monoclinic ordered W₀.₅Mo₀.₅S₁.₇₅Se₀.₂₅ (Cm, no. 8)
functional: PBE+D3(BJ)
lattice constant a: 25.05 Å
lattice constant b: 3.167 Å
lattice constant c: 5.482 Å

CaCu5-type LaNi₅ (P6/mmm, no. 191), substitutional K on the La site, doped with 25% potassium
functional: GGA-PBEsol
lattice constant a: 4.930 Å
lattice constant c: 3.899 Å
mean distance from the doped site to its 18 nearest neighbours: 3.057 Å
change in volume per atom: 0.131 %

Ag, (0001) film, ~7 Å thick
functional: GGA-PBEsol
lattice constant a: 2.852 Å
mean distance to the nearest neighbour: 2.852 Å
height between the outermost atoms: 4.671 Å

tetragonal ordered Ge₀.₁₂₅Si₀.₈₇₅ (P4̄2m, no. 111), substitutional P on the Ge site, 1-in-4 doping, with -2.25% equibiaxial strain parallel to (001)
functional: GGA-PBEsol
lattice constant a: 5.335 Å
lattice constant c: 5.553 Å
mean distance from the doped site to its 4 nearest neighbours: 2.316 Å
change in volume per atom: -0.376 %

tetragonal Zr₂CN (P4/mmm, no. 123), substitutional S on the N site, 1 out of 8
functional: GGA-PBE
lattice constant a: 3.325 Å
lattice constant c: 4.685 Å
mean distance from the doped site to its 6 nearest neighbours: 2.503 Å
change in volume per atom: 2.828 %

trigonal TiSi₃C₄ (P3m1, no. 156)
functional: DFT-LDA
lattice constant a: 3.120 Å
lattice constant c: 10.25 Å

monoclinic ordered Mg₀.₅Zn₀.₅WO₄ (P2, no. 3)
functional: GGA-PBE
lattice constant a: 4.738 Å
lattice constant b: 5.780 Å
lattice constant c: 4.982 Å

monoclinic ZrAl₃ (C2/m, no. 12), substitutional Ta on the Zr site, 1 out of 8
functional: r²SCAN
lattice constant a: 5.628 Å
lattice constant b: 5.628 Å
lattice constant c: 9.026 Å
mean distance from the doped site to its 12 nearest neighbours: 2.862 Å
change in volume per atom: -1.300 %

monoclinic ordered Ge₀.₄Sn₀.₆ (C2/m, no. 12)
functional: GGA-PBEsol
lattice constant a: 7.597 Å
lattice constant b: 4.389 Å
lattice constant c: 18.25 Å

HfO2 (P42/nmc), In substituting for Hf, 1 in 8
functional: GGA-PBE
lattice constant a: 3.618 Å
lattice constant c: 5.241 Å
mean distance from the doped site to its 4 nearest neighbours: 2.142 Å
change in volume per atom: 1.870 %

cubic K₃Sb (Fm3̄m, no. 225)
functional: GGA-PBEsol
lattice constant a: 8.398 Å
density: 2.680 g/cm³
mean distance to the nearest neighbour: 3.637 Å
shortest distance between two atoms: 3.637 Å
expt.: a = 8.49 Å, density 2.59 g/cm³ (cubic, X-ray density)

trigonal RhAsI (P3m1, no. 156)
functional: PBE+D3(BJ)
lattice constant a: 3.778 Å

B1 PbS
functional: GGA-PBEsol
lattice constant a: 5.902 Å
density: 7.730 g/cm³
mean distance to the nearest neighbour: 2.951 Å
mean distance from S to its 6 nearest neighbours: 2.951 Å
expt.: a = 5.936 Å (halite, 298 K), density 7500 kg/m³ (cubic, 299 K)

WMo3N4 (P-6m2), S substituting for N (next to 3 Mo and 3 W), 6.25% S
functional: GGA-PBEsol
lattice constant a: 2.863 Å
lattice constant c: 11.45 Å
mean distance from the doped site to its 6 nearest neighbours: 2.301 Å
change in volume per atom: 2.772 %

monoclinic ordered In₀.₂₅Ga₀.₇₅As (Cm, no. 8)
functional: GGA-PBE
lattice constant a: 15.37 Å
lattice constant b: 4.132 Å
lattice constant c: 7.162 Å
density: 5.138 g/cm³
mean distance to the nearest neighbour: 2.511 Å
β of the conventional cell: 117.6 °

SnSi4C5 (P3m1), Sb substituting for Sn, 1 in 7
functional: GGA-PBE
lattice constant a: 3.193 Å
lattice constant c: 13.12 Å
mean distance from the doped site to its 4 nearest neighbours: 2.077 Å
change in volume per atom: -0.163 %